## Mo1 Zn6 (Fm-3m, cubic)
r2SCAN results
average volume per atom: 15.8 Å³/atom

## Al2 C1 S1 (I-42d, tetragonal)
r2SCAN results
average volume per atom: 15.2 Å³/atom

## C1 Hf1 In1 Nb1 (P-6m2, hexagonal)
r2SCAN results
average volume per atom: 16.6 Å³/atom

## N2 Pt1 Tm2 (I4/mmm, tetragonal)
HSE06 results
average volume per atom: 14.2 Å³/atom

## Ag1 In1 Te4 Zn2 (I-4, tetragonal)
HSE06+D3 results
average volume per atom: 29.8 Å³/atom

## thallium iridate (Tl2Ir2O7) (Fd-3m, cubic)
r2SCAN results
average volume per atom: 12.2 Å³/atom

## Al8 Ce1 Fe2 (Pbam, orthorhombic)
r2SCAN results
average volume per atom: 16.3 Å³/atom

## ordered FeAs0.5P0.5 (Pmc21, orthorhombic)
r2SCAN results
average volume per atom: 12.7 Å³/atom

## As2 C3 Zr5 (R-3m, rhombohedral)
r2SCAN results
average volume per atom: 15.8 Å³/atom

## LaPr3PdCu3 (Pmm2)
r2SCAN results
average volume per atom: 24.6 Å³/atom

## Cu1 Mg1 Ni1 (Cmcm, orthorhombic)
r2SCAN results
average volume per atom: 13.9 Å³/atom

## monoclinic hafnium oxide
PBE0 results
average volume per atom: 11.6 Å³/atom
experiment: volume = 11.53 Å³/atom (diffraction)